DFT results

EuGd2O3 in Imm2, under uniaxial strain of +1.5% in the [100] direction; PBE; net magnetic moment μ: 0.00 Bohr magnetons per atom
FeSi-type CoSi, -2% isotropic strain within the (001) plane; PBEsol (remark: without LO-TO splitting); top zone-centre optical mode: 468 cm^-1; vs experiment: unstrained CoSi (P213): highest zone-centre phonon 420 cm⁻¹ (single crystal, infrared reflectivity)
O8Sn3Ti in Immm, under uniaxial strain of -3% in the [100] direction; PBE; strain energy Es: 10.80 meV atom⁻¹; uniaxial stress σ (positive in tension): -9.637 GPa
AsClMg2 in R3m, under uniaxial strain of +1.5% in the [0001] direction; PBE; atomic volume: 27.7 A^3/atom
NbPt2Y in Amm2; PBEsol; calculated Eg: 0.00 eV
InNbO3 in R32; PBE; atomic volume: 15.1 A^3/atom
BrCNaSr2 in P4mm, +1.5% strain along [100], no Poisson relaxation; PBE; mean density of states in a window of roughly ±0.2 eV centred on EF: 0.307 states/eV per atom; strain energy Es: 0.699 meV atom⁻¹; uniaxial stress σ (positive in tension): 0.586 GPa
MoSe2, two-dimensional crystal, strained +2% along both in-plane axes; HSE06@PBE; ionization potential (IP): 5.52 eV
CoFeNi in P3m1; r2SCAN (remark: doubtful: it includes the strain energy of another functional's geometry); heat of formation: 0.03 eV per atom
S8TaW3 in Pmm2, +2% isotropic strain within the (010) plane; r²SCAN+D3(BJ); mean density of states in a window of roughly ±0.4 eV centred on EF: 0.193 states/eV per atom; strain energy Es: 12.81 meV atom⁻¹; average in-plane stress (tensile positive): 5.594 GPa
AlNbO6Sr2 in P4/mmm, biaxially strained by -3% in the (100) plane, cell otherwise fixed; r2SCAN; calculated direct gap Eg,dir: 1.310 eV
Ga7P5As2 in R3m; SevenNet-0 (machine-learned potential); bulk modulus: 69 GPa
HfMo2Si6 in C222; LAK (remark: doubtful: the average over energy may be far from the value at the Fermi level itself, and can even change the other way); mean density of states in a window of roughly ±0.2 eV centred on EF: 0.215 states/eV per atom
CMo2N2Nb in Pm, with the lattice vectors of Ta2NbCN2; PBEsol; average nearest-neighbor distance: 2.054 Å; first-shell ⟨d⟩ at the Mo site: 2.111 Å
AgAlSSe in Cc, biaxially strained by +1.5% in the (010) plane, cell otherwise fixed; HSE06@PBE; calculated Eg: 2.43 eV
Sc3GaO6 in R3, +1.2% uniaxial strain along [1-100]; LDA; calculated direct gap Eg,dir: 4.364 eV
ε-FeSi in P2_13; PBE; lowest zone-center optical phonon frequency (negative if imaginary): 209.2 cm^-1
Ga2InP3 in Cmc2_1; PW91; atomic volume: 23.0 A^3/atom
hexagonal O3Y2 in P-3m1, applied [11-20]–[0001] shear of +1.5%; SevenNet-l3i5 (machine-learned potential); strain energy Es: 0.703 meV atom⁻¹; shear stress: 1.079 GPa
ordered TaAs0.5P0.5 in Imm2; r2SCAN; mean density of states in a window of roughly ±0.2 eV centred on EF: 0.127 states/eV per atom
HRb in Fm-3m, with the lattice vectors of KH; PBEsol; me*: 0.43 mₑ
ordered Mg0.5Zn0.5O in P3m1, under uniaxial strain of -2.25% in the [11-20] direction; rigid-ion Morse (force field); atomic volume: 11.8 A^3/atom
Au5Cu3Sn8 in C2/m, +1.5% biaxial strain in the (001) plane; r2SCAN; a-axis lattice constant: 13.21 Å; unit cell dimension b: 4.357 Å; c-axis length: 12.87 Å; ρ: 10.23 g/cm^3; average nearest-neighbor distance: 2.702 Å; shortest center-to-vertex distance in the Cu coordination polyhedron: 2.629 Å
wurtzite GaN in P63mc; LDA; atomic volume: 11.1 A^3/atom; vs experiment: volume 11.52 Å³/atom (diffraction)
Ba2O9SrTi3 in P4mm, +2.4% isotropic strain within the (001) plane; r2SCAN; me*: 0.66 mₑ
ordered Al0.25In0.75As in P-43m; LDA; atomic volume: 26.1 A^3/atom
O6PbSr2Ti in P4/mmm; SevenNet-0 (machine-learned potential) (remark: without LO-TO splitting); top zone-centre optical mode: 723 cm^-1
CsGeFI2 in P4/mmm; r2SCAN; calculated direct gap Eg,dir: 0.839 eV
MoB-type BW, -1.6% isotropic strain within the (001) plane; r2SCAN; calculated Eg: 0.00 eV; vs experiment: unstrained BW (I41/amd): band gap 0 eV (a metal, no gap)
tetragonal O3RuSr in I4/mcm, biaxially strained by +1.5% in the (110) plane, cell otherwise fixed; PBEsol; net magnetic moment μ: 0.34 Bohr magnetons per atom; vs experiment: unstrained O3RuSr (orthorhombic perovskite, Pnma): saturation moment per atom 0.32 μB (single crystal, magnetization)
O2Ti in P4_2/nmc; PBE (remark: doubtful); atomic volume: 10.2 A^3/atom; vs experiment: O2Ti (P42/mnm): volume 10.39 Å³/atom (diffraction)
Fe4Co5Pt in Cmmm, -0.5% uniaxial strain along [001]; LDA; net magnetic moment μ: 1.91 Bohr magnetons per atom